DFT results

crystal, symmetry, system, functional, remark, result, lab value
"GaSb grown in a hydrogen ambient (10^−2 bar, 625 °C, anion share 1) with Mg at a doping level of 10^19.35 cm⁻³ and given a post-growth anneal at 450 °C", -, -, VASP (PBEsol), "in holes, at the solubility limit", log10 of the doping limit per cm³ 20.02, -
Rb3W2Mo4As6, I4/mmm, -, DFT (r2SCAN), -, density 6.94 g/cm³; energy above competing phases 43 meV/atom; cohesive energy 4.20 eV/atom; states at Fermi level 0.13 per eV per atom, -
CaAcTeI3, P21/m, -, r2SCAN+rVV10, -, volume 39 Å³/atom, -
Li2TeO4, C2/c, -, DFT (LDA), -, volume 10 Å³/atom, Li2TeO4 (P4122): volume = 10.82 Å³/atom (diffraction)
TiNbN2, R-3m, -, DFT (r2SCAN), -, volume 10 Å³/atom, -
10^19.25 cm⁻³ Be-doped BAs from growth at 850 °C and anion share 1, -, -, VASP (PBEsol), -, log10 of the holes per cm³ 19.25; supersaturation -0.237 eV, -
TaRuH, Pmma, -, r2SCAN+rVV10, -, energy of formation -0.2 eV/atom, -
"Si: silicon with 2 B added and 3 Si removed, in charge state −2, structure f95c9c", -, -, our DFT code (PBEsol), -, energy from the start -0.11 eV, -
K2WO4, C2/m, -, DD-r2SCANH with spin-orbit coupling, -, excess of the least direct gap over the band gap by DD-r2SCANH 0.21 eV, -
RuSi51, R3, -, DFT (r2SCAN), -, density 2.43 g/cm³; cohesive energy 4.68 eV/atom, -
CaAu2, Imma, -, DFT (PBE), -, net moment 0.0 μB/atom, -
BaAu2, P6/mmm, (10-12) surface, DFT (PBE), -, surface energy 0.5 J/m2, -
Na2PdAs2, Cmcm, -, DFT (r2SCAN), -, net moment 0.0 μB/atom, -
Tl2CuAlS3, Cm, -, r2SCAN+rVV10, -, volume 24 Å³/atom, -
"MoN on nitride planes Al·Al·Al·Al·Al·Ga on GaN at −2% strain, In in channel plane 2", -, -, our DFT code (PBE), planes in order from the GaN, sheet density 16.9 10¹²/cm²; least buckling of a nitride plane 0.61 Å; depth of the electron gas 3.84 Å; subband splitting 0.997 eV, -
Tb2YNi2, C2/m, -, DFT (r2SCAN), -, volume 22 Å³/atom, -